Calculated properties

Bi<sub>2</sub>SbScTe<sub>6</sub>, isolated sheet | PBEsol | theoretical E<sub>gap</sub>: 0.89 eV
Mg2Hg2Se3Te (space group P3m1) | PBE (remark: doubtful: the gap is so narrow that the bands may be crossed or inverted) | theoretical E<sub>gap</sub>: 0.02 eV
O<sub>6</sub>PbSrTi<sub>2</sub> (space group I-42m), at a pressure of 16 GPa | PBEsol | theoretical E<sub>gap</sub>: 1.70 eV; vs experimental value: Pb0.5Sr0.5TiO3 (alloy): optical gap = 3.55 eV (film)
CdZnC4N4S4 (space group I-4), +2.4% biaxial strain in the (001) plane | HSE06@PBE | theoretical E<sub>gap</sub>: 4.70 eV
Na3SbO4 (space group I-43m) | revPBE | theoretical E<sub>gap</sub>: 2.46 eV
GaIn2BN4 (space group Pm) | HSE06@PBE | theoretical E<sub>gap</sub>: 1.38 eV
O<sub>6</sub>Ru<sub>2</sub>SrTi (space group P4/mmm) | r2SCAN | theoretical E<sub>gap</sub>: 0.00 eV
AsIn<sub>3</sub>PSb (space group P3m1) | HSE06 | theoretical E<sub>gap</sub>: 0.00 eV
C<sub>4</sub>MoTa<sub>2</sub>V (space group C2/m), +1% biaxial strain parallel to (001) | RPBE | theoretical E<sub>gap</sub>: 0.00 eV
CdPbSe<sub>2</sub> (space group P3m1) | HSE06 | theoretical E<sub>gap</sub>: 1.61 eV
Ga<sub>2</sub>TiZn (space group P4/mmm), +1% axial strain in the [001] direction | PBEsol | theoretical E<sub>gap</sub>: 0.00 eV
As<sub>5</sub>Ga<sub>6</sub>P (space group Cm), -1.5% biaxial strain parallel to (001) | HSE06@PBE | theoretical E<sub>gap</sub>: 1.26 eV
NiPd (space group P4/nmm) | r2SCAN | theoretical E<sub>gap</sub>: 0.00 eV
Ba<sub>2</sub>BiO<sub>6</sub>Ta (space group I4/m) | HSE06@PBE | theoretical E<sub>gap</sub>: 3.81 eV; vs experimental value: Ba2BiO6Ta (R-3): band gap = 3.2 eV (film, 40 nm, optical absorption)
CdHf<sub>2</sub> (space group I4/mmm) | r2SCAN | theoretical E<sub>gap</sub>: 0.00 eV
hexagonal boron nitride, -1% biaxial strain parallel to (0001) | GW (G0W0@PBE) | theoretical E<sub>gap</sub>: 5.23 eV; vs experimental value: unstrained BN (hexagonal, P63/mmc): band gap = 5.8 eV (298 K)